{"compound": "NaInSe2", "space_group": "R-3m", "system": "at 2 GPa", "method": "PBE+D3", "calculated band gap [eV]": 1.0}
{"compound": "L10 PdZn", "space_group": "P4/mmm, tetragonal", "method": "DFT-PBEsol", "density of states within about 0.2 eV of the Fermi level [states/eV per atom]": 0.214, "mean Fermi velocity [10⁵ m/s]": 10.89, "shear modulus (Hill average) [GPa]": 57.72, "Young's modulus (Hill average) [GPa]": 155.3, "elastic constant C11 [GPa]": 246.8, "elastic constant C12 [GPa]": 107.9}
{"compound": "hcp Re", "space_group": "P63/mmc", "method": "DFT-PBEsol", "lattice constant a [Å]": 2.751, "lattice constant c [Å]": 4.443, "density [g/cm³]": 21.25, "mean distance to the nearest neighbour [Å]": 2.731, "lab value": "a = 2.761, c = 4.458 Å (hcp, 293 K), density = 21.1 g/cm³ (at STP)"}
{"compound": "hafnium zirconium nitride (HfZr3N4)", "space_group": "P4/mmm, tetragonal", "method": "DFT-PBEsol", "formation energy [eV per atom]": -1.9}
{"compound": "RbO3Br", "space_group": "R3m, rhombohedral", "method": "GLLB-SC", "calculated smallest direct gap [eV]": 6.102}
{"compound": "BN", "space_group": "F-43m", "system": "+1.2% uniaxial strain along [110]", "method": "non-SCC DFTB (tight binding)", "volume [Å³ per atom]": 6, "lab value": "unstrained BN (F-43m): volume = 5.91 Å³/atom (diffraction)"}
{"compound": "Ti-Ag-In compound TiAg2In", "space_group": "Fm-3m, cubic", "method": "DFT (LDA)", "elastic constant C44 [GPa]": 83.29, "Poisson's ratio (Hill average)": 0.402}
{"compound": "gallium arsenide (GaAs)", "system": "(001) plane strained biaxially by -2%", "method": "GW (G₀W₀@PBE)", "calculated smallest direct gap [eV]": 1.448, "lab value": "unstrained GaAs (F-43m): band gap = 1.42 eV (298 K, direct)"}
{"compound": "Cu2SiO3", "space_group": "Cmc21", "method": "PET-OMAD-S (machine-learned potential)", "remark": "without LO-TO splitting", "highest zone-center phonon [cm⁻¹]": 1008}
{"compound": "Ir-Cu-Al compound IrCuAl2", "space_group": "P4/mmm, tetragonal", "method": "DFT-PBEsol", "formation energy [eV per atom]": -0.6}
{"compound": "Mo-Ru compound MoRu3", "space_group": "P-6m2, hexagonal", "method": "PET-MAD-S 1.6 (machine-learned potential)", "volume [Å³ per atom]": 14}
{"compound": "alpha-LiAlO2", "system": "ε = -4.5% along [0001], all other strain components zero", "method": "DFT-PBEsol", "mean distance to the nearest neighbour [Å]": 1.942, "shortest distance from Li to its first shell of neighbours [Å]": 2.048, "longest distance from Li to its first shell of neighbours [Å]": 2.048}
{"compound": "magnesium zinc oxide (MgZnO2)", "space_group": "I41/amd, tetragonal", "method": "DFT (LDA)", "remark": "doubtful: it includes the strain energy of another functional's geometry", "formation energy [eV per atom]": -2.3}
{"compound": "scandium sulfide (ScS)", "space_group": "P63/mmc, hexagonal", "method": "DFT-PBEsol", "bulk modulus [GPa]": 109}
{"compound": "MgO", "space_group": "Fm-3m", "system": "-1% biaxial strain in the (111) plane", "method": "DFT-PBE", "energy relative to the unstrained cell [meV/atom]": 2.293, "mean in-plane stress, positive in tension [GPa]": -3.878}
{"compound": "ringwoodite (Mg2SiO4)", "system": "at a pressure of 2.5 GPa", "method": "DFT-PBEsol", "remark": "doubtful", "hole mass (harmonic mean over directions) [m_e]": 3.089}
{"compound": "rocksalt HfN", "system": "(001) plane strained biaxially by +3%", "method": "DFT-PBE", "volume [Å³ per atom]": 12, "lab value": "unstrained HfN (Fm-3m): volume = 11.53 Å³/atom (diffraction)"}
{"compound": "hcp Hf", "space_group": "P63/mmc, hexagonal", "method": "PET-OMAD-S (machine-learned potential)", "remark": "without LO-TO splitting", "highest zone-center phonon [cm⁻¹]": 116}
{"compound": "strontium beryllium nitride (SrBe2N2)", "space_group": "I4/mcm, tetragonal", "method": "DFT-PBEsol", "electron effective mass [electron masses]": 0.40}
{"compound": "Al", "method": "DFT-PBEsol", "lattice constant a [Å]": 4.013, "density [g/cm³]": 2.772, "mean distance to the nearest neighbour [Å]": 2.838, "shortest distance from Al to its first shell of neighbours [Å]": 2.838, "longest distance from Al to its first shell of neighbours [Å]": 2.838, "lab value": "a = 4.05 Å (99.5% purity), density = 2.7 g/cm³ (cast)"}
{"compound": "wurtzite ZnS", "space_group": "P63mc", "method": "vdW-DF", "electron effective mass [electron masses]": 0.17, "lab value": "electron mass = 0.28 m_e (experimental value quoted from Madelung's 1992 compilation)"}
{"compound": "Ca4S3O", "space_group": "Pm-3m", "method": "DFT-PBE", "formation energy [eV per atom]": -2.2}
{"compound": "cesium potassium hydride (Cs3KH4)", "space_group": "Pm-3m, cubic", "method": "DFT (LDA)", "bulk modulus [GPa]": 13}
{"compound": "L10 TiAl", "system": "(001) plane strained biaxially by +3%", "method": "PET-OMAD-S (machine-learned potential)", "lowest optical phonon at the zone centre (negative if imaginary) [cm⁻¹]": 278.8}